Calculated properties

According to HSE06, CaYPt2Ga (Imm2) has a calculated VBM–CBM gap of 0.00 eV.
At the r²SCAN level, orthorhombic silicon dioxide (P212121) (+2% biaxial strain in the (010) plane) shows an atomic volume of 15.0 Å^3/atom. When unstrained SiO2 (P3121) is measured, the volume is 12.58 Å³/atom (diffraction).
At the MVS level, tetragonal YFe2Ge2 (I4/mmm) (+0.75% biaxial strain in the (001) plane) shows an average DOS within approximately ±0.2 eV of the Fermi level of 0.720 states/eV per atom, a spin polarisation of the electronic states near the Fermi level of -57.06 % and a largest on-site spin moment of 2.573 Bohr magnetons.
At the HSE06+D3 level, orthorhombic chlorine (Cmce) (+1.5% uniaxial strain along [100]) (remark: doubtful: the cell may not be fully relaxed) shows a lattice constant b of 4.440 Å, a unit-cell edge length c of 8.429 Å, a density of 1.839 g/cm3 and a mean transverse strain ε_trans of -0.205 %. Measurements on Cl (Cmce) find a = 6.293, b = 4.536, c = 8.162 Å (160 K, diffraction, on the paper's own axes). Measurements on unstrained Cl2 (orthorhombic, Cmce) find a density of 2030 kg/m³.
According to LDA, zinc-blende mercuric selenide has an energy difference ΔE with respect to the P63/mmc phase of -110.6 meV atom⁻¹.
At the PET-OMat-S (machine-learned potential) level, Y2WCo2 (Immm) shows a bulk elastic modulus of 109 GPa.
At the DD-RSH-CAM level, tetragonal Li10Zn4O9 (P42/nmc) (+1.5% biaxial strain in the (001) plane, other dimensions held) shows a calculated VBM–CBM gap of 6.02 eV.
According to rigid-ion Morse (force field), tetragonal strontium orthogermanate (I4/mmm) has a bulk elastic modulus of 130 GPa.
According to PBEsol, WFePt6 (P4/mmm) has a density of 19.90 g/cm3, a mean nearest-neighbor separation of 2.737 Å, a unit-cell edge length a of 5.506 Å, a unit-cell edge length c of 3.881 Å and a mean bond length between the Pt site and its 12 nearest neighbours of 2.750 Å.
According to GFN1-xTB (tight binding), gamma-silicon nitride (Fd-3m) (+0.8% uniaxial strain along [110]) has an atomic volume of 9.1 Å^3/atom. When unstrained Si3N4 (P63/m) is measured, the volume is 10.40 Å³/atom (295 K, diffraction).
At the PBEsol level, orthorhombic ordered Si0.5Ge0.4Sn0.1 (Imm2) (-2.4% uniaxial strain along [001]) shows an atomic volume of 22.1 Å^3/atom.
According to PBEsol, rhombohedral BaLaPSe (R3m) (on the lattice of SrLaPSe) has a calculated minimum vertical band gap of 0.631 eV.
According to PBEsol, tetragonal Hf2ZrGe2 (P4/mbm) has an atomic volume of 18.5 Å^3/atom.
According to LDA, tetragonal FeIr6Cu (P4/mmm) (on the lattice of FePt6Cu) has an average DOS within approximately ±0.2 eV of the Fermi level of 1.282 states/eV per atom and a largest on-site spin moment of 0.000 Bohr magnetons.
At the r²SCAN+rVV10 level, orthorhombic AlGaS2Te (Pmm2) (+1.5% shear strain between [100] and [001]) shows a calculated minimum vertical band gap of 2.741 eV.
According to PBEsol, monoclinic AgCu2Al (Pm) (+2.4% uniaxial strain along [010], other dimensions held) has an average DOS within approximately ±0.2 eV of the Fermi level of 0.296 states/eV per atom and a uniaxial stress (tension positive) of 4.141 GPa.